Calculated properties

* Sc2AgLiO4 (P-3m1): r2SCAN theoretical density 4.69 g/cc, energy relative to competing phases 28 meV atom⁻¹, atomisation energy per atom 5.82 eV atom⁻¹
* Ti3MgN4 (Cmmm), (201) slab: RPBE C adsorption energy (RPBE) 3.75 eV
* CsSi3BP4 (Pbcm): vdW-DF-cx magnetic moment 0.0 μB/atom
* Ta2Ga2PbSr3O12 (R-3), (01-12) slab: r2SCAN surface energy 1.3 J m-2
* TaZrRa2O6 (R-3m), neutral O vacancy (V_O): r2SCAN ΔM_tot per vacancy 0.00 μB
* V7BiSr8Rb8O32 (P1): r2SCAN bulk modulus B 58 GPa
* BiAl7Ga8As16 (I-42m): HSE06 magnetic moment 0.0 μB/atom
* Sn2K6SiS9 (Pnma): r2SCAN magnetic moment 0.0 μB/atom
* Cu3SrO4 (Cmmm), (001) slab: r2SCAN surface energy 0.7 J m-2
* NiCo28 (I-43m): r2SCAN bulk modulus B 218 GPa
* ZrSrN2 (R-3m): HSE06 ΔHf -1.4 eV atom⁻¹
* MnAlTi5TaO16 (P2): r2SCAN+U bulk modulus B 228 GPa
* Nb3Se8Br4 (Ccce): r2SCAN+rVV10 theoretical density 5.10 g/cc, energy relative to competing phases 51 meV atom⁻¹, atomisation energy per atom 3.96 eV atom⁻¹
* PbPd4 (I4/m), (231) slab: r2SCAN work function 4.6 eV
* Sn3Y2Te6 (C2/m): r2SCAN+rVV10 atomic volume 34 Å³ per atom
* SnAs2O7 (P21): r2SCAN atomic volume 15 Å³ per atom
* Ga4Zn3N6 (P6_3mc): r2SCAN magnetic moment 0.0 μB/atom
* Al5In6Cu12TlS24 (P1): r2SCANh theoretical band gap 0.8 eV
* YZrGe2 (Pbcm): r2SCAN+rVV10 theoretical density 6.60 g/cc, energy relative to competing phases 19 meV atom⁻¹, atomisation energy per atom 5.55 eV atom⁻¹, total DOS at the Fermi energy 0.33 per eV per atom
* Bi24O39B2 (R3): r2SCAN ΔHf -1.4 eV atom⁻¹
* GaZn3NaS5 (P2_13): r2SCAN+rVV10 ΔHf -1.0 eV atom⁻¹
* CoMg3O4 (Pm-3m): r2SCAN+U G 120 GPa, modulus of elasticity in tension 293 GPa
* Cu4ZnAl (P4/nmm), (113) surface: r2SCAN E_ads(H) from r2SCAN -0.35 eV, *CH3 adsorption energy ΔE from r2SCAN 0.89 eV, r2SCAN adsorption energy of H relative to that of CH3 -1.24 eV
* NiTe2O5 (C2/c): r2SCAN+U atomic volume 16 Å³ per atom [experiment: NiTe2O5 (Pnma): volume 14.20 Å³/atom (diffraction)]
* Ag2S (Pn-3m), (221) slab: r2SCAN (remark: may be polar) surface energy 0.4 J m-2
* Sr3CaHfO6 (R-3c): r2SCAN atomic volume 15 Å³ per atom
* ZnCs2GeS4 (C2): HSE06 theoretical band gap 4.0 eV
* Cu6Ni2Re3Ta2Ti5 (P4/mmm): r2SCAN rms electron velocity at the Fermi level 3.88 10⁵ m/s
* KB2C4N2 (P-6m2): r2SCAN magnetic moment 0.0 μB/atom
* Sn2AsTe (R-3m): RPBE (remark: on (0001)) zero-charge potential calculated with the RPBE functional -0.04 V, electrochemical double layer capacitance per unit area at the RPBE level 13.6 μF/cm²
* Cu12Ga5Al7S24 (P1), gap: HSE06, wavelength: 589, thickness: 500: r2SCAN with independent particles and HSE06's gap, at 589 nm refractive index at 589 nm (for photon energies below the direct gap) 2.58, birefringence at 589 nm (if below the direct band gap) 0.042
* TlNi2GeO7As (R-3): r2SCAN+U theoretical density 6.17 g/cc, energy relative to competing phases 21 meV atom⁻¹